According to optB88-vdW, Ag₈CuBi₃ (P3m1, no. 156) (remark: doubtful) has an electronic DOS in a window of about ±0.4 eV centered on the Fermi energy of 0.373 states/eV per atom.

At the r2SCAN-L level, CaGeP₂O₈ (C2/c, no. 15) shows a volume per atom of 11.5 A^3/atom. Measurements on it find a volume of 11.48 Å³/atom (293 K, diffraction).

At the PET-OMAD-S (machine-learned potential) level, HfMo₂Si₂C₅ (P3m1, no. 156) shows a wavenumber of the lowest-lying optical phonon at the Brillouin zone centre (negative if imaginary) of 65.40 1/cm.

According to r2SCAN+rVV10, La₂ScAlO₆ (C2/m, no. 12) has a CBM effective mass of 0.88 m0.

According to OFR2, V₅Pd (P4/mmm, no. 123) has a computed energy band gap of 0.00 eV.

According to DFT-PBEsol, Cd₆S₂SeTe₃ (P3m1, no. 156) (-2.4% biaxial strain in the (10-10) plane) has a volume per atom of 28.9 A^3/atom.

According to DFT-PBEsol, FePtNi₄ (C2/m, no. 12) has a volume per atom of 11.4 A^3/atom.

According to rev-vdW-DF2, SnSTe (Aem2, no. 39) has a volume per atom of 27.2 A^3/atom.

At the HSEsol level, La₂InO₂ (I4/mmm, no. 139) (-0.8% biaxial strain in the (001) plane) shows a computed energy band gap of 0.00 eV.

According to SevenNet-0 (machine-learned potential), FePd₃Ni₂ (Cmmm, no. 65) (remark: without LO-TO splitting) has a highest phonon wavenumber at q = 0 (without LO–TO splitting) of 195 1/cm.

According to DFT (r2SCAN), UBi₂O₆ (P3̄m1, no. 164) has a volume per atom of 13.9 A^3/atom.

According to rVV10, CuCoSe₂ (P4̄m2, no. 115) (on the lattice of MnCoSe2) has a net magnetic moment μ of 0.54 Bohr magnetons per atom.

According to rVV10, C₃₄H₄₂N₆NiS₄ (P1̄, no. 2) (at 3 GPa) (remark: doubtful: the cell isn't fully relaxed; without LO-TO splitting) has a highest phonon wavenumber at q = 0 (without LO–TO splitting) of 3168 1/cm.

At the hybrid DFT (HSE06) level, Na₃NiO₂ (P4₂/mnm, no. 136) shows a maximum spin magnetic moment on a single atom of 0.935 μB.

According to DFT (LDA), RbYCl₂Br₂ (R3m, no. 160) (remark: doubtful: it includes the strain energy of another functional's geometry) has a ΔHf of -2.23 eV atom⁻¹.

According to rSCAN, BaFeSeO6 (P312) (on the lattice of BaFeTeO6) has a maximum spin magnetic moment on a single atom of 1.878 μB.

According to GW (G0W0@PBEsol), Pd₃In (Pm3̄m, no. 221) has a computed energy band gap of 0.00 eV.

According to DFT (r2SCAN), Sr₄AuZn₃ (Pmm2, no. 25) (-2% biaxial strain in the (001) plane) has an electronic DOS in a window of about ±0.2 eV centered on the Fermi energy of 0.724 states/eV per atom and an average in-plane stress (tensile positive) of -0.829 GPa.

At the DFT-PBEsol level, ZrIr₂Si₃ (I4/mmm, no. 139) shows an electronic DOS in a window of about ±0.4 eV centered on the Fermi energy of 0.474 states/eV per atom.

According to PET-OMat-S (machine-learned potential), Ni₂AgCuIn₈ (P422, no. 89) has a ΔHf of -0.06 eV atom⁻¹.

At the DSH level, ScInCr₂O₈ (P3̄m1, no. 164) shows a computed energy band gap of 2.65 eV.

According to DFT (r2SCAN), ordered Mg₁.₅Cd₀.₅Hf₂Co₃ (Pm, no. 6) has a mean first-shell distance ⟨R⟩ for the Co site of 2.749 Å.

At the DFT (r2SCAN) level, RaP₂O₆ (P3̄1m, no. 162) shows a computed minimum vertical band gap of 5.224 eV.

According to DFT-PBEsol, AgCuIn (P6̄m2, no. 187) (at 9 GPa) has an electronic DOS in a window of about ±0.4 eV centered on the Fermi energy of 0.204 states/eV per atom.

According to DFT-PBEsol, CsClF₆ (R3̄, no. 148) has a computed energy band gap of 3.41 eV.

According to hybrid DFT (HSE06), Mn₂Ru₅RhGa₄ (Cm, no. 8) (+1% biaxial strain in the (010) plane) (remark: not the ground state) has a net magnetic moment μ of 0.50 Bohr magnetons per atom.

At the r2SCAN+rVV10 level, ordered Sn₀.₅Ge₀.₅O (P4/nmm, no. 129) shows a computed energy band gap of 0.24 eV.

At the SevenNet-l3i5 (machine-learned potential) level, Cu2ZnGa2S5 (Cm) (+1.2% biaxial strain in the (010) plane) shows a volume per atom of 19.6 A^3/atom.

According to HSE06+D3, C₄H₄O₂ (P2₁, no. 4) (at 0.5 GPa) has a distance from O to its farthest first-shell neighbor of 1.229 Å and a relative change in volume ΔV/V0 of -4.323 %.

According to r2SCAN-L, Au₃TaTe₄ (P4̄2m, no. 111) (+2% biaxial strain in the (001) plane) has an electronic DOS in a window of about ±0.2 eV centered on the Fermi energy of 0.087 states/eV per atom.

At the DFT (LDA) level, NiAs-type ScTe (remark: doubtful) shows a Fermi velocity averaged over the Fermi surface of 2.774 10⁵ m/s.

According to DFT-PBEsol, PuSn₃ (Pm3̄m, no. 221) (remark: not the ground state) has a bulk modulus B0 of 70 GPa.